Simulation summary

Formula	Space group	System	Method	Remark	Result	measured
tetragonal CaNdV2O5	P4/mmm	cell parameters taken from BaNdV2O5	r2SCAN+rVV10	-	spin polarisation in the vicinity of the Fermi level 82.48 %; largest single-site spin moment (m_max) 2.824 Bohr magnetons	-
CdZnO2	P3m1	-	DFT (r2SCAN)	-	calculated direct band gap 0.193 eV	-
monoclinic BaCaMg4Sb4	P2/m	-	PET-OMat-S (machine-learned potential)	-	Hill-averaged shear modulus G_H 23.09 GPa; Young's modulus E in the Hill approximation 57.30 GPa; Poisson's ratio (Hill) 0.241; longitudinal wave speed c_L in a polycrystal 4.079 km s⁻¹; transverse sound velocity v_t of the polycrystalline aggregate 2.382 km s⁻¹; θ_D^el 250.2 K	-
orthorhombic TiW2NbSi4	Pmm2	ε = +2.4% along [100], all other strain components zero	DFT (PBE)	-	mean NN distance 2.594 Å; shortest Si–neighbor distance in the first coordination shell 2.565 Å; maximum distance from Si to its first-shell neighbors 3.089 Å	-
6H-ZnS	-	-	MACE-MPA-0 (machine-learned potential)	-	atomic volume 20.2 Å³/atom	ZnS (16-layer polytype, P63mc): volume = 19.78 Å³/atom (diffraction)
trigonal GaCCl	P-3m1	-	rev-vdW-DF2	-	atomic volume 15.5 Å³/atom	-
rhombohedral In2PAs	R3m	-	DFT (r2SCAN)	-	formation energy -0.39 eV per atom	-
monoclinic Pb3ZrTi2O9	Cm	-	DFT-LDA	doubtful: it includes the strain energy of another functional's geometry	formation energy -2.67 eV per atom	-
rhombohedral Sr2LaRuO6	R-3	-	MACE-MPA-0 (machine-learned potential)	without LO-TO splitting	highest-frequency Γ mode without LO–TO splitting 691 cm⁻¹	-
tetragonal ZrHfO4	P4/mmm	-	DFT (PBE)	-	calculated direct band gap 3.432 eV	-
tetragonal CaNiPCl	I-4m2	-	RPBE	-	calculated band gap 0.00 eV	-
rhombohedral Co2AgAl2	R-3m	-	DFT-LDA	-	density of electronic states g(E) within roughly 0.2 eV on either side of the Fermi level 0.910 states/eV per atom; spin polarisation in the vicinity of the Fermi level -53.40 %; largest single-site spin moment (m_max) 1.120 Bohr magnetons	-
monoclinic FePtB	Cm	-	MACE-MPA-0 (machine-learned potential)	-	formation energy -0.13 eV per atom	-
HfSSe	P3m1	+3% uniaxial strain along [0001]	PBE+D3(BJ)	-	ΔE vs. the undeformed cell 2.193 meV/atom; applied uniaxial stress (σ > 0 for tension) 1.038 GPa	-
tetragonal Hf2CoPt3Si4	P-4m2	-	DFT (PBE)	-	density of electronic states g(E) within roughly 0.2 eV on either side of the Fermi level 0.550 states/eV per atom; spin polarisation in the vicinity of the Fermi level 0.85 %; largest single-site spin moment (m_max) 0.654 Bohr magnetons	-
Ta4AlC3	P63/mmc	+1.2% biaxial strain in the (0001) plane	DFT (r2SCAN)	-	calculated band gap 0.00 eV	unstrained Ta4AlC3 (β, P63/mmc): band gap = 0 eV (metallic, no gap)
YNbO4	P21/c	-1.5% biaxial strain in the (100) plane, other dimensions held	PET-OMAD-S (machine-learned potential)	-	ΔE vs. the undeformed cell 7.292 meV/atom; direction-averaged in-plane stress σ_ip (positive for tension) -6.064 GPa	-
rhombohedral Hg2SeTe	R3m	-	DFT (PBEsol)	-	wavenumber of the lowest-lying optical phonon at the Brillouin zone centre (negative if imaginary) 19.62 cm⁻¹	-
monoclinic Ti2SiGe	P2/m	-2.4% uniaxial strain parallel to [100]	PET-OMat-S (machine-learned potential)	-	atomic volume 15.2 Å³/atom	-
tetragonal Ge2HfTiO6	I4mm	-	DFT (r2SCAN)	-	lattice constant a 5.415 Å; c-axis length 9.022 Å; crystallographic density D_x 5.871 g/cm³; mean NN distance 1.948 Å	-
VTe2	-	sheet, +3% biaxial strain in its plane	DFT (PBEsol)	-	net spin moment 0.27 μB/atom	-
tetragonal NbSe2	I41/a	-	DFT (PBEsol)	-	crystallographic density D_x 6.082 g/cm³; mean NN distance 2.483 Å; lattice constant a 12.41 Å; c-axis length 7.120 Å; mean Se-site bond distance (CN = 3) 2.574 Å	NbSe2 (hexagonal, high-temperature form): density = 6.46 g/cm³
monoclinic IrCoGeSi	P21	ε = +1.5% along [100], all other strain components zero	DFT (PBE)	-	ΔE vs. the undeformed cell 1.396 meV/atom; applied uniaxial stress (σ > 0 for tension) 2.195 GPa	-
MnCl2	-	sheet, on the lattice of CoCl2	DFT (PBEsol)	-	calculated band gap 1.02 eV	-